Q: What does r²SCAN give for Rb2CrBr4 (I4/mmm)?
A: The mean atomic volume is 34.0 Å3/atom.

Task: estimate the PET-OMat-S (machine-learned potential) result for Cd2Rh2Ge (C2/m).
Answer: mean atomic volume 18.3 Å3/atom

Q: What does PET-OMat-S (machine-learned potential) give for ordered Hg0.75Mg0.25Se (R3m)?
A: The mean atomic volume is 29.8 Å3/atom.

Task: estimate the HSE result for KRbZnSe2 (Ima2).
Answer: mean atomic volume 31.4 Å3/atom

Q: What does r²SCAN give for BiNbO4 (I41/a)?
A: The mean atomic volume is 13.4 Å3/atom.
When BiNbO4 (P-1) is measured, the volume is 13.55 Å³/atom (diffraction).

Task: estimate the r²SCAN result for MnFe2ZnN (P4/mmm) (-1% biaxial strain in the (110) plane).
Answer: mean atomic volume 11.3 Å3/atom

Task: estimate the MS1 result for AgCu2GaO4 (I-42m).
Answer: mean atomic volume 11.8 Å3/atom

Q: What does r²SCAN give for InGaBP3 (P3m1) (-1% biaxial strain in the (0001) plane)?
A: The mean atomic volume is 18.7 Å3/atom.

Q: What does GGA-PBEsol give for zinc-blende GaN (F-43m)?
A: The mean atomic volume is 11.4 Å3/atom.
Experimentally, GaN (P63mc) has a volume of 11.52 Å³/atom (diffraction).

Task: estimate the r2SCAN+D4 result for Sr2OI2 (Ibam).
Answer: mean atomic volume 31.7 Å3/atom
In the lab, it shows a volume of 31.09 Å³/atom (173 K, diffraction).

Q: What does r²SCAN give for Mn2RuGa3 (P4/mmm)?
A: The mean atomic volume is 14.2 Å3/atom.

Task: estimate the MACE-MPA-0 (machine-learned potential) result for B2 CoHf (Pm-3m) (remark: not the ground state).
Answer: mean atomic volume 15.6 Å3/atom
Experimentally, CoHf (Pm-3m) has a volume of 15.84 Å³/atom (diffraction).

Task: estimate the MACE-MPA-0 (machine-learned potential) result for VRhGa (I4mm).
Answer: mean atomic volume 14.0 Å3/atom

Task: estimate the HSEsol result for SnZrBr6 (R-3).
Answer: mean atomic volume 31.6 Å3/atom

Task: estimate the PET-OMAD-S (machine-learned potential) result for Hf2In2N (R-3m) (at 12 GPa).
Answer: mean atomic volume 16.7 Å3/atom

Q: What does GGA-PBEsol give for WCu4 (I4/m)?
A: The mean atomic volume is 12.3 Å3/atom.

Q: What does GGA-PBEsol give for ordered SnS0.25Se0.75 (R-3m)?
A: The mean atomic volume is 25.6 Å3/atom.

Q: What does SevenNet-l3i5 (machine-learned potential) give for LuAl (Pm-3m) (-1.6% uniaxial strain along [001])?
A: The mean atomic volume is 21.8 Å3/atom.

Task: estimate the r²SCAN result for Zn2Si2AsP3 (C2).
Answer: mean atomic volume 19.5 Å3/atom

Q: What does r²SCAN give for ZnZrPbO5 (P-1)?
A: The mean atomic volume is 12.9 Å3/atom.

Q: What does r²SCAN give for CuNiO2 (C2/m) (+1% biaxial strain in the (001) plane) (remark: doubtful)?
A: The mean atomic volume is 9.6 Å3/atom.

Q: What does LDA give for B2Al2N3As (Cmm2)?
A: The mean atomic volume is 10.0 Å3/atom.

Q: What does GGA-PBEsol give for zinc-blende InBi?
A: The mean atomic volume is 38.0 Å3/atom.
In experiments on InBi (P4/nmm), the volume is 29.88 Å³/atom (diffraction).

Q: What does r²SCAN give for LiAgIn2S4 (I-4)?
A: The mean atomic volume is 23.7 Å3/atom.

Q: What does LDA give for NaSr2O6I (Fm-3m)?
A: The mean atomic volume is 13.0 Å3/atom.

Q: What does rVV10 give for hexagonal Mg3BN3 (-1.5% biaxial strain in the (0001) plane)?
A: The mean atomic volume is 12.4 Å3/atom.
When unstrained Mg3BN3 (P63/mmc) is measured, the volume is 12.46 Å³/atom (diffraction).

Q: What does HSE give for CaNi3ZnAl (P2/m)?
A: The mean atomic volume is 15.0 Å3/atom.

Q: What does SevenNet-0 (machine-learned potential) give for BaZnGa2Mg (I-4m2)?
A: The mean atomic volume is 24.4 Å3/atom.

Task: estimate the PET-OMat-S (machine-learned potential) result for MgPd3Au2 (P-3m1).
Answer: mean atomic volume 16.4 Å3/atom

Task: estimate the HSE result for BiAlF6 (R-3) (at 12 GPa).
Answer: mean atomic volume 11.4 Å3/atom

Q: What does HSE give for Hf2Nb2Zn (I4/mmm)?
A: The mean atomic volume is 19.0 Å3/atom.

Task: estimate the GGA-PBEsol result for 10H-ZnS (P6_3mc) (-1.5% biaxial strain in the (11-20) plane).
Answer: mean atomic volume 18.9 Å3/atom
Experimentally, unstrained ZnS (10-layer polytype, P63mc) has a volume of 19.76 Å³/atom (diffraction).